According to DFT-PBEsol, Hf2GaSb3 (P-4m2) has a heat of formation of -0.52 eV atom⁻¹. According to MS0, ZrNiSi₄ (R3̄m) has a V/N of 15.6 Å³/atom. According to B3LYP, stannite-type CuMn₂InSe₄ (I4̄2m) has a lowest zone-center optical phonon frequency (negative if imaginary) of 63.93 cm^-1. At the MACE-MPA-0 (machine-learned potential) level, Zr4AsO2S (P-6m2) shows a lowest zone-center optical phonon frequency (negative if imaginary) of 82.46 cm^-1. According to DFT-PBEsol, ZnIn₂SnO₆ (R3) (+2.4% uniaxial strain along [0001], other dimensions held) (remark: doubtful) has a static dielectric constant κ of 15.7. At the DFT-HSE06 level, NbRu3 (P63/mmc) shows a V/N of 14.3 Å³/atom. According to DFT-PBEsol, TaV3Ga4 (Cm) has a B0 of 162 GPa. According to DFT-PBEsol, LaPt₂Au (C2/m) has an a-axis length of 6.061 Å, a b-axis lattice constant of 6.058 Å, a unit-cell parameter c of 4.112 Å, a density ρ of 15.97 g/cm^3, an average nearest-neighbour interatomic distance of 2.947 Å and a mean nearest-neighbour (NN) distance of gold for a coordination number of 12 of 2.990 Å. At the DFT-PBEsol level, CaCdCu₄O₆ (Pmm2) (+1.5% biaxial strain in the (100) plane) shows a lowest zone-center optical phonon frequency (negative if imaginary) of 73.17 cm^-1. At the rSCAN level, Ag₂CuSbS₄ (I4̄) (remark: doubtful: it includes the strain energy of another functional's geometry) shows a heat of formation of -0.23 eV atom⁻¹. According to N12, NbAsP (C2/m) has a G_Hill of 107.4 GPa, an E_VRH of 263.8 GPa, a Voigt-Reuss-Hill Poisson ratio ν_VRH of 0.228, a longitudinal wave velocity of the polycrystalline aggregate of 6.697 km s⁻¹, a polycrystalline transverse sound velocity of 3.978 km s⁻¹ and a θD from the mean sound velocity of 518.2 K. At the DFT-PBEsol level, Pb₂Zn₂Se₃Te (Pm) shows a CBM effective mass of 0.22 mₑ. At the HSEsol level, YAuSi (P6₃mc) shows a lowest zone-center optical phonon frequency (negative if imaginary) of 75.78 cm^-1. At the DFT-PBEsol level, BeLiVO4 (I-4) shows a lowest zone-center optical phonon frequency (negative if imaginary) of 216.5 cm^-1, an average high-frequency dielectric constant of 3.546, a directionally averaged long-wavelength refractive index of 1.883 and a double refraction (ne − no) of -0.017. At the DFT-PBEsol level, W₆PtGa (Pm3̄) (remark: doubtful) shows a N(E) within ~0.2 eV of EF of 0.459 states/eV per atom. According to rMGGAC, MgCdZn3Te5 (R3m) has a calculated minimum direct band gap of 2.378 eV. At the r2SCAN+D3(BJ)-ATM+SOC level, Sc₆As₃TeSe₂ (C2/m) shows a V/N of 21.0 Å³/atom. At the PBEsol+DMFT level, ZrTiN₂ (C2/m) shows a maximum PM-phase persistent d-shell moment of 0.088 μB, a largest instantaneous d-shell magnetic moment of 1.415 μB and a quasiparticle mass renormalization of 1.124. According to DFT-HSE06, BaCa₂Zn₂ (Cmmm) has a V/N of 34.9 Å³/atom. According to DFT-PBEsol, BeZnS2 (I-42d) has a B0 of 88 GPa. According to LC-ωPBE, YBiO₂S (P3m1) has a calculated Eg of 7.83 eV. According to DFT-HSE06, C40 MoSi₂ (-1.2% biaxial strain in the (10-10) plane) has a calculated Eg of 0.50 eV. According to DFT-PBEsol, L12 FePt3 (Pm-3m) (-0.8% biaxial strain in the (001) plane) (remark: not the ground state) has a lowest zone-center optical phonon frequency (negative if imaginary) of 106.2 cm^-1. At the DFT-r2SCAN level, Fe₂Co₂Al (R3̄m) shows a lowest zone-center optical phonon frequency (negative if imaginary) of 214.1 cm^-1. At the DFT-HSE06 level, Fr₂SeS₂ (Cmc2₁) (remark: doubtful: it includes the strain energy of another functional's geometry) shows an enthalpy of mixing ΔH_mix from the Cmc21 end members Fr₂Se₃ and Fr₂S₃ of 8.127 meV atom⁻¹. According to MACE-MPA-0+D3(BJ) (machine-learned potential), BaSrO₄ (Cmmm) (remark: doubtful: the cell and its end members may not have kept one structure) has an enthalpy of mixing ΔH_mix from the I4/mmm end members BaO₂ and SrO₂ of 29.18 meV atom⁻¹. At the DFT-HSE06 level, Ba₃Ca (Pm3̄m) shows a calculated Eg of 0.00 eV. At the PBEsol+D3(BJ) level, Cu₂ZnSnSe₂Te₂ (Fmm2) (remark: doubtful: it includes the strain energy of another functional's geometry) shows a heat of formation of -0.17 eV atom⁻¹. At the rev-vdW-DF2 level, merenskyite (PdTe₂) (-1% uniaxial strain along [11-20]) shows a V/N of 25.7 Å³/atom. Measurements on unstrained PdTe2 (P-3m1) find a volume of 23.90 Å³/atom (113 K, diffraction). According to DFT-r2SCAN, Zn₄S₂SeTe (Pm) (+0.8% uniaxial strain along [100]) has a V/N of 22.6 Å³/atom. According to EAM (force field), NiPt (R3̄m) (+2.25% biaxial strain in the (10-10) plane) (remark: without LO-TO splitting) has a maximum zone-center phonon frequency (no LO-TO splitting) of 238 cm^-1. According to r2SCAN+SOC, AuCuF6 (R-3) has a V/N of 14.1 Å³/atom.